Computed values

Mo₃Nb₃RhRu (No. 25) by GGA-PBEsol (remark: without LO-TO splitting) -> highest optical phonon frequency at Γ 314 cm⁻¹
AlLuO₃ (No. 187) by r²SCAN+D3(BJ) (remark: without LO-TO splitting) -> highest optical phonon frequency at Γ 780 cm⁻¹
ScW₄Zr (No. 216), biaxially strained by -1.5% in the (111) plane by GGA-PBEsol (remark: without LO-TO splitting) -> highest optical phonon frequency at Γ 272 cm⁻¹
Pt₂RbSe₃ (No. 166) by r²SCAN+D3(BJ) (remark: without LO-TO splitting) -> highest optical phonon frequency at Γ 228 cm⁻¹
As₂Se₃ (No. 12), -1.5% uniaxial strain parallel to [010] by r²SCAN+D3(BJ) (remark: without LO-TO splitting) -> highest optical phonon frequency at Γ 256 cm⁻¹
In4GaAs5 (I-4), on the lattice of In4GaP5 by r²SCAN (remark: without LO-TO splitting) -> highest optical phonon frequency at Γ 286 cm⁻¹; vs measured: unstrained In0.8Ga0.2As (alloy, F-43m): highest zone-centre phonon 250 cm⁻¹ (far-infrared reflectivity)
Ge3Si7 (R3m), +0.75% biaxial strain in the (0001) plane by GGA-PBEsol (remark: without LO-TO splitting) -> highest optical phonon frequency at Γ 488 cm⁻¹; vs measured: Ge3Si7 (alloy, Fd-3m): highest zone-centre phonon 499 cm⁻¹ (film, Raman)
ordered AlAs₀.₈Sb₀.₂ (No. 160) by PET-OMAD-S (machine-learned potential) (remark: without LO-TO splitting) -> highest optical phonon frequency at Γ 370 cm⁻¹
FeNaS₃ (No. 148), biaxially strained by -2% in the (0001) plane by r²SCAN (remark: without LO-TO splitting) -> highest optical phonon frequency at Γ 444 cm⁻¹
CuLaYZn (No. 216), using the LaYAgZn cell parameters by PET-OMat-S (machine-learned potential) (remark: without LO-TO splitting) -> highest optical phonon frequency at Γ 119 cm⁻¹
ordered Mg₀.₅Hg₀.₅GeAs₂ (No. 82), uniaxial ε_[001] = +2.4%, ε_⊥ = 0 by r²SCAN (remark: without LO-TO splitting) -> highest optical phonon frequency at Γ 286 cm⁻¹
LiS₂Sb (No. 62) by HSE06+D3(BJ) (remark: without LO-TO splitting) -> highest optical phonon frequency at Γ 482 cm⁻¹
ordered Sn₀.₅Si₀.₂₅Ge₀.₂₅O₂ (No. 119) by GGA-PBEsol (remark: without LO-TO splitting) -> highest optical phonon frequency at Γ 946 cm⁻¹
H₂SSeY₂ (No. 164) by vdW-DF3-opt2 (remark: without LO-TO splitting) -> highest optical phonon frequency at Γ 1167 cm⁻¹
SrAuIn2Ge (I4mm), +1% uniaxial strain along [110], other dimensions held by HSE (remark: without LO-TO splitting) -> highest optical phonon frequency at Γ 206 cm⁻¹
AgBiMg (No. 12) by MACE-MPA-0 (machine-learned potential) (remark: without LO-TO splitting) -> highest optical phonon frequency at Γ 199 cm⁻¹
CaCuO₂ (No. 123), biaxially strained by +1% in the (100) plane by SOGGA (remark: without LO-TO splitting) -> highest optical phonon frequency at Γ 625 cm⁻¹; vs measured: CaCuO2 (infinite-layer, P4/mmm): highest zone-centre phonon 573 cm⁻¹ (film, 300 K, infrared reflectivity)
MgScSe₂ (No. 123) by PET-OMat-S (machine-learned potential) (remark: without LO-TO splitting) -> highest optical phonon frequency at Γ 234 cm⁻¹
CsNaOsO4 (I-4) by HISS+SOC (remark: without LO-TO splitting) -> highest optical phonon frequency at Γ 960 cm⁻¹
Br₄Cs₂InNa (No. 10) by r²SCAN (remark: without LO-TO splitting) -> highest optical phonon frequency at Γ 118 cm⁻¹
Rh₂W (No. 71), using the WCo₂ cell parameters by GGA-PBEsol (remark: without LO-TO splitting) -> highest optical phonon frequency at Γ 327 cm⁻¹
BIn₃P₄ (No. 38) by SG4 (remark: without LO-TO splitting) -> highest optical phonon frequency at Γ 601 cm⁻¹
Cu₂PdY₃ (No. 123) by GGA-PBEsol (remark: without LO-TO splitting) -> highest optical phonon frequency at Γ 169 cm⁻¹
Sc3GaN4 (Cmmm), -0.5% biaxial strain in the (010) plane by GGA-PBEsol (remark: without LO-TO splitting) -> highest optical phonon frequency at Γ 671 cm⁻¹